anti-bixbyite Be3N2: theory against experiment

Density
- lab: 2.71 g/cm³ (printed as specific gravity)
- lab: 2.709 g/cm³ (α, pycnometric)
- lab: 2.7 g/cm³ (Mn2O3 type, X-ray)
- calculated, r²SCAN+rVV10: 2.75 g/cm³
- calculated, r2SCAN meta-GGA: 2.74 g/cm³
- calculated, HSE06 hybrid DFT: 2.76 g/cm³

Formation energy
- lab: -588.3 kJ/mol, or -1.219 eV/atom (formation enthalpy, α, single crystal, 298.15 K, reaction calorimetry)
- calculated, r2SCAN meta-GGA: -1.219 eV/atom
- calculated, the RPA on formation and cohesion (on r²SCAN's orbitals): -1.22 eV/atom
- calculated, r²SCAN+rVV10: -1.261 eV/atom
- calculated, HSE06 hybrid DFT: -1.155 eV/atom

Volume
- lab: 6.75 Å³/atom (diffraction)
- calculated, r²SCAN+rVV10: 6.66 Å³/atom
- calculated, r2SCAN meta-GGA: 6.68 Å³/atom
- calculated, HSE06 hybrid DFT: 6.62 Å³/atom